Calculated properties

compound & space group & system & theory & remark & result & experiment \\
\hline
B3 AlP & - & +0.75% uniaxial strain along [001] & BLYP+D3(BJ) & - & strain-induced change in total energy 0.321 meV/atom; σ$_{uniaxial}$ (tensile > 0) 0.674 GPa & - \\
W3GeSi5 & Fmm2 & +4.5% biaxial strain in the (001) plane & PET-MAD-S 1.6 (machine-learned potential) & - & atomic volume 14.7 Å^3/atom & - \\
Ge$_5$C$_3$ & P-43m, no. 215 & - & r²SCAN & - & min. optical phonon freq. at Γ (imag. as negative) 147.6 cm-1 & - \\
LiPd$_2$Sn & Fm-3m, no. 225 & - & PET-MAD-S 1.6 (machine-learned potential) & - & atomic volume 15.6 Å^3/atom & volume 15.36 Å³/atom (diffraction) \\
Co2Ni3Si10 & Immm & - & PBEsol & - & ΔE$_f$ -0.55 eV atom⁻¹ & - \\
marcasite-type OsP$_2$ & - & - & PBEsol & doubtful & mean high-frequency relative permittivity 17.97; direction-averaged n(0) 4.239 & - \\
Au$_3$Ag$_5$ & Pm, no. 6 & - & SevenNet-l3i5 (machine-learned potential) & - & ΔE$_f$ -0.02 eV atom⁻¹ & - \\
Na4BaN2 & I41/amd & at 6 GPa & PBE & - & a 4.389 Å; length of lattice vector c 28.26 Å; theoretical density 3.139 g/cm³; mean NN distance 2.348 Å; minimum first-shell distance around Na 2.195 Å; longest Na bond length in the first coordination shell 2.530 Å & - \\
spinel CdIn$_2$S$_4$ & - & - & PBE & - & calculated band-gap energy 0.99 eV & band gap 2.3 eV (thiospinel, powder, UV-vis/NIR diffuse reflectance) \\
ordered Mg$_{0.5}$Cd$_{0.5}$Te & P-4m2, no. 115 & -2.4% uniaxial strain along [001] & PBEsol & - & calculated band-gap energy 1.40 eV & - \\
TiGeSi2O8 & Immm & -1% biaxial strain in the (100) plane & PBEsol & - & conduction-band effective mass 0.98 m_0 & - \\
AlB$_3$As$_4$ & Pmm2, no. 25 & - & PBE+D3(BJ) & - & theoretical density 3.870 g/cm³; mean NN distance 2.011 Å; a 3.518 Å; lattice parameter b 6.995 Å; length of lattice vector c 6.261 Å; mean radius of the first coordination shell around the arsenic site 2.014 Å & - \\